DFT (PBEsol) gives cubic intermetallic Al$_3$Pt (space group Pm$\bar{3}$m, no. 221) a theoretical density of 7.720 g/cc, a nearest-neighbor distance averaged over all atoms of 2.759 Å, a lattice parameter a of 3.901 Å and a ⟨d⟩ from the Al site to its 12 NNs of 2.759 Å.
DFT (r2SCAN) predicts that CuIn2GeO6 (space group P-6m2) (+2.4% biaxial strain in the (0001) plane) has an ε$_⊥$ (normal to the (0001) plane) of -2.772 %.
DFT (PBE) predicts that Ta4Rh3Co9 (space group P-6m2) has a net spin moment of 0.00 μB/atom.
mBJ gives rhombohedral TiMg$_2$SiO$_6$ (space group R3, no. 146) (-1.6% biaxial strain in the (10-10) plane) (remark: doubtful) an effective mass of electrons of 3.66 mₑ.
TPSS predicts that an ultrathin sheet of C (+1% biaxial strain in its plane) has a strain energy of 6.054 meV/atom and an average in-plane stress (tensile positive) of 3.962 N/m.
DFT (PBE) predicts that monoclinic hafnium platinum silicide (Hf$_4$PtSi$_3$) (space group Pm, no. 6) has a distance from hafnium to the closest atom in its first coordination shell of 2.715 Å and a maximum first-shell bond length around hafnium of 2.971 Å.
DFT (PBE) predicts that an ultrathin sheet of lead tin oxide (PbSn$_3$O$_4$) (remark: doubtful) has an EA of 2.09 eV.
PBE+D4 predicts that monoclinic Al$_3$Ga$_3$N$_5$P (space group Cm, no. 8) has a density of states within about 0.4 eV of the Fermi energy of 0.017 states/eV per atom.
PBE0@PBE predicts that an ultrathin sheet of Pt$_2$SnS$_2$Te$_3$Se (-1.2% uniaxial strain along a shortest lattice vector) has a calculated energy band gap of 2.24 eV.
r2SCAN+D3(BJ)-ATM gives rhombohedral ScCuAsCl (space group R3m, no. 160) a net spin moment of 0.16 μB/atom.
MACE-MPA-0 (machine-learned potential) gives monoclinic NiPt$_5$Ge$_2$Si (space group Pm, no. 6) a lowest zone-centre optic mode frequency (negative when imaginary) of 41.26 1/cm.
PET-OMat-S (machine-learned potential) gives InAl (space group R-3m) (remark: doubtful: it relaxed to a cell whose proportions differ from the given one's by over 8%) a volume of 22.1 A^3/atom.
r2SCAN+rVV10 gives ScPbPBr2 (space group P-6m2) (at 3 GPa) a volumetric strain of -12.37 %.
DFT (PBEsol) gives cubic intermetallic Li$_2$AuGa (space group F$\bar{4}$3m, no. 216) (at 15 GPa) a volume of 12.7 A^3/atom. Experiment gives Li2AuGa (F-43m) at ambient pressure a volume of 14.81 Å³/atom (diffraction).
MACE-MPA-0 (machine-learned potential) predicts that monoclinic HgCd$_4$S$_2$Te$_3$ (space group Cm, no. 8) (+2% biaxial strain in the (100) plane, other dimensions held) has a strain energy of 6.766 meV/atom and an average in-plane stress (tensile positive) of 1.601 GPa.
DFT (PBEsol) predicts that orthorhombic yttrium tantalum oxide (YTaO$_4$) (space group Pmn2$_1$, no. 31) has a VRH shear modulus G of 18.16 GPa, a Young's modulus E in the Hill approximation of 51.47 GPa, a Poisson's ratio (Voigt–Reuss–Hill average) of 0.417, a longitudinal wave speed c$_L$ in a polycrystal of 5.480 km/s and an aggregate shear-wave velocity V$_S$ of 2.065 km/s. As measured, YTaO4 (P2/c) has a Young's modulus of 182 GPa (film, nanoindentation).
DFT (PBEsol) gives orthorhombic strontium titanium oxide (SrTiO$_3$) (space group Imma, no. 74) (-1% uniaxial strain along [100]) a maximum first-shell bond length around titanium of 1.958 Å and a ⟨ε$_⊥$⟩ of 0.234 %.
DFT (PBEsol) predicts that monoclinic Sc$_2$BN$_3$ (space group C2/m, no. 12) (remark: doubtful: it includes the strain energy of another functional's geometry) has an enthalpy of formation of -1.00 eV/atom.
DFT-LDA predicts that orthorhombic intermetallic PdSn$_4$ (space group Ccce, no. 68) has a density of states within about 0.2 eV of the Fermi energy of 0.380 states/eV per atom.
PBE+D3(BJ) gives monoclinic In$_5$AlPAs$_5$ (space group Pm, no. 6) a calculated energy band gap of 0.00 eV.
DFT (PBEsol) gives orthorhombic Zn$_4$Mg$_3$S$_3$Se$_4$ (space group Imm2, no. 44) (-1.5% biaxial strain in the (001) plane) a lattice parameter a of 3.927 Å, a cell parameter along the b axis of 3.927 Å, a lattice parameter c of 40.32 Å, a theoretical density of 3.986 g/cc, a nearest-neighbor distance averaged over all atoms of 2.409 Å and a distance from magnesium to the closest atom in its first coordination shell of 2.436 Å.
HSE06@PBE gives monoclinic Zn$_4$Cd$_2$PbSnTe$_8$ (space group Pm, no. 6) (+1.2% biaxial strain in the (010) plane) a calculated E$_g$^dir of 1.806 eV.
PET-OMAD-S+D3(BJ) (machine-learned potential) predicts that trigonal AlGaNP (space group P3m1, no. 156) (+2% biaxial strain in the (0001) plane, other dimensions held) (remark: without LO-TO splitting) has a highest optical phonon frequency at Γ of 530 1/cm.
DFT (r2SCAN) gives TaNb4P5 (space group C2/m) a density of states within about 0.2 eV of the Fermi energy of 0.562 states/eV per atom.
PET-OMat-S+D3(BJ) (machine-learned potential) predicts that monoclinic Mo$_2$SSe$_2$Te (space group Pm, no. 6) (-2% uniaxial strain along [010]) has a strain energy of 4.035 meV/atom and a uniaxial stress (tension positive) of -3.256 GPa.
DFT (r2SCAN) gives an ultrathin sheet of GaInSSe (+0.5% biaxial strain in its plane) a calculated energy band gap of 2.02 eV.
DFT (PBEsol) predicts that Bi-II has a density of states within about 0.2 eV of the Fermi energy of 0.545 states/eV per atom and an avg. Fermi velocity v$_F$ of 11.62 10⁵ m/s.
GFN1-xTB (tight binding) predicts that Al3PAs2 (space group Imm2) has a VRH shear modulus G of 31.82 GPa, a Young's modulus E in the Hill approximation of 82.63 GPa, a Poisson's ratio (Voigt–Reuss–Hill average) of 0.298, an empirically predicted hardness H$_V$ of 4.805 GPa, a longitudinal wave speed c$_L$ in a polycrystal of 5.734 km/s and an aggregate shear-wave velocity V$_S$ of 3.074 km/s.
DFT (r2SCAN) gives monoclinic cobalt zinc oxide (CoZn$_3$O$_4$) (space group Pm, no. 6) (remark: doubtful: it includes the strain energy of another functional's geometry) an enthalpy of formation of -1.49 eV/atom.
SevenNet-0 (machine-learned potential) gives cubic sodium gold oxide (Na$_3$AuO) (space group Pm$\bar{3}$m, no. 221) a longitudinal wave speed c$_L$ in a polycrystal of 3.557 km/s, an aggregate shear-wave velocity V$_S$ of 2.055 km/s and an elastic Debye temperature θ$_D$ of 250.4 K.
DFT (PBEsol) predicts that hexagonal Ru$_3$Mn$_3$AsP$_2$ (space group P$\bar{6}$, no. 174) has a volume of 13.3 A^3/atom.
SevenNet-0 (machine-learned potential) gives K2SnF6 (space group P-3) a volume of 17.0 A^3/atom.